ordered SrLuCuSe1.5S1.5 [Cm], +3% uniaxial strain along [010], other dimensions held | hybrid DFT (HSE06) | calculated bandgap energy: 2.2 eV
FrTl2NbSeS3 [Cm] | hybrid DFT (HSE06) | calculated bandgap energy: 2.7 eV
KAg2AsCl6 [R-3] | optB86b-vdW | calculated bandgap energy: 3.0 eV
Ca3Cu2Zn2P4 [P-3m1], -4.5% uniaxial strain along [0001] | MN15 | calculated bandgap energy: 2.2 eV
Sn3Ge7 [R3m] | DFT (PBEsol) | calculated bandgap energy: 0.0 eV
TiGeO4 [I-4m2], 1 + 1 superlattice | sX-LDA | calculated bandgap energy: 4.1 eV
Ga2BP3 [P3m1], -2.4% uniaxial strain along [0001] | DFT (r2SCAN) | calculated bandgap energy: 1.1 eV
PbSiGe6 [I-4], +3% biaxial strain in the (001) plane, other dimensions held | optB86b-vdW | calculated bandgap energy: 0.0 eV
lithium azide [R-3m] | QSGW | calculated bandgap energy: 8.1 eV
K2ClBr [R-3m] | DFT (PBEsol) | calculated bandgap energy: 4.5 eV
SrPbMgO2ICl [Cm] | hybrid DFT (HSE06) | calculated bandgap energy: 3.8 eV
Rb2K3LiO2Te [Pmm2] | hybrid DFT (HSE06) | calculated bandgap energy: 2.1 eV
NbRhGe [F-43m] | revM06 | calculated bandgap energy: 2.9 eV
YSc2InN4 [Pmmm], +0.75% biaxial strain in the (010) plane | hybrid DFT (HSE06) | calculated bandgap energy: 1.7 eV
LaAuSn [P63mc], +2% biaxial strain in the (0001) plane, other dimensions held | hybrid DFT (HSE06) | calculated bandgap energy: 0.0 eV
Rb2PdF2Cl2 [Pmm2] | evGW@r²SCAN | calculated bandgap energy: 5.8 eV
Ga2AlN3 [I-4m2] | hybrid DFT (HSE06) | calculated bandgap energy: 3.8 eV; vs observed: Ga2AlN3 (alloy, P63mc): band gap = 4.09 eV (film, photoluminescence peak)
ordered Cd0.4Zn0.6Te [I-4m2] | hybrid DFT (HSE06) | calculated bandgap energy: 1.9 eV; vs observed: Cd0.4Zn0.6Te (alloy, zinc blende, F-43m): optical gap = 1.7 eV (film, direct; thermally evaporated, annealed at 400 C in Ar, UV-VIS-NIR spectroscopy)
ordered Cd0.4Zn0.6O [I-4m2] | WC | calculated bandgap energy: 0.0 eV; vs observed: Cd0.4Zn0.6O (alloy, wurtzite, P63mc): optical gap = 2.95 eV (direct, electrodeposited polycrystalline film, optical transmission)
ordered Hf0.5Ti0.5N [I41/amd], on the lattice of HfZrN2 | hybrid DFT (HSE06) | calculated bandgap energy: 0.0 eV
hexagonal MnCoGe [P63/mmc], -3% uniaxial strain along [11-20] | DFT (r2SCAN) | calculated bandgap energy: 0.0 eV
antiperovskite Ca3SnO [Pm-3m], -4.5% uniaxial strain along [111], other dimensions held | hybrid DFT (HSE06) | calculated bandgap energy: 0.3 eV
PbMgSeTe [R3m] | revPBE0 | calculated bandgap energy: 1.5 eV
InGa5P5Sb [P3m1], +2.4% biaxial strain in the (0001) plane, other dimensions held | hybrid DFT (HSE06) | calculated bandgap energy: 0.4 eV